Simulation summary

monoclinic Sn2Bi2Te5 (Cm) / HISS / average volume per atom: 35 A^3/atom
rhombohedral LaYO3 (R-3) / r2SCAN / average volume per atom: 16 A^3/atom
orthorhombic Ba2GeSe4 (Ama2), (001) in-plane biaxial strain of -0.8% / PBEsol / average volume per atom: 31 A^3/atom [measured: unstrained Ba2GeSe4 (P21/m): volume = 30.72 Å³/atom (diffraction)]
MgCdS2 (P-4m2), -3.6% biaxial strain in the (001) plane / r2SCAN / average volume per atom: 23 A^3/atom
tetragonal Mg5S4Te (I-4m2) / HSE06 / average volume per atom: 25 A^3/atom
hexagonal LaTeF (P63/mmc) / AM05 / average volume per atom: 24 A^3/atom
hexagonal Al4SiC4 (P63mc), (0001) in-plane biaxial strain of -1.5% / HSE06 / average volume per atom: 11 A^3/atom [measured: unstrained Al4SiC4 (P63mc): volume = 11.20 Å³/atom (298 K, diffraction)]
L12 CrPd3, -0.5% uniaxial strain parallel to [001] / MS0 / average volume per atom: 14 A^3/atom
tetragonal CuBiOTe (P4/nmm), +0.75% uniaxial strain parallel to [100] / HSEsol+SOC / average volume per atom: 19 A^3/atom
orthorhombic Hg3CdSe2Te2 (Pmm2) / r2SCAN / average volume per atom: 32 A^3/atom
orthorhombic Ba2Ru4Ge2AsP (Amm2) / PET-OMAD-S (machine-learned potential) / average volume per atom: 20 A^3/atom
tetragonal GeSi3 (P-4m2), (001) in-plane biaxial strain of +0.75% / PBEsol / average volume per atom: 21 A^3/atom
rhombohedral Sr4N2HI (R-3m) / PBEsol / average volume per atom: 23 A^3/atom
beta-TeO3 / rMS-RPBEl / average volume per atom: 12 A^3/atom [measured: volume = 11.35 Å³/atom (diffraction)]
hexagonal Zn2Sb (P63/mmc) / MACE-MPA-0 (machine-learned potential) / average volume per atom: 21 A^3/atom
monoclinic Rb4HCl2Br (P2/m), -0.5% uniaxial strain parallel to [100] / PBEsol / average volume per atom: 35 A^3/atom
rhombohedral Al2PbBr6 (R3) / rVV10 / average volume per atom: 33 A^3/atom
orthorhombic MgSn3Se4 (Cmmm) / HSE06 / average volume per atom: 26 A^3/atom
hexagonal VNbCSn (P-6m2) / PBEsol / average volume per atom: 14 A^3/atom
orthorhombic SrMgZn2H4F4 (Cmmm) / HSE06 / average volume per atom: 12 A^3/atom
V2Mo (Fmmm) / r²SCAN+SOC / average volume per atom: 14 A^3/atom
orthorhombic Sr2Ru4Si3Ge (Amm2), P = 7.5 GPa / HSE06 / average volume per atom: 17 A^3/atom
hexagonal SrMgOTe (P63mc) / r²SCAN+D3(BJ)-ATM / average volume per atom: 24 A^3/atom
trigonal Mg3CdO4 (P3m1) / SevenNet-l3i5+D3(BJ) (machine-learned potential) / average volume per atom: 13 A^3/atom
CsLiSnCl6 (P312) / r2SCAN / average volume per atom: 32 A^3/atom
cotunnite (PbCl2) (Pnma), at 4 GPa / r2SCAN / average volume per atom: 24 A^3/atom [measured: PbCl2 (Pnma) at ambient pressure: volume = 25.91 Å³/atom (diffraction)]
rhombohedral Na2TlBiI6 (R3) / PBEsol / average volume per atom: 41 A^3/atom
monoclinic InSiS3 (C2/m) / r²SCAN+D3(BJ) / average volume per atom: 22 A^3/atom
cubic Ir3Rh (Pm-3m) / rSCAN / average volume per atom: 14 A^3/atom
L12 VPt3, +1.5% uniaxial strain parallel to [001] / HSE06 / average volume per atom: 15 A^3/atom [measured: unstrained VPt3 (Pm-3m): volume = 14.49 Å³/atom (diffraction)]
rhombohedral VNb4 (R-3m) / PET-OMAD-S (machine-learned potential) / average volume per atom: 17 A^3/atom
orthorhombic YGaTe3 (Cmc21) / optB88-vdW / average volume per atom: 35 A^3/atom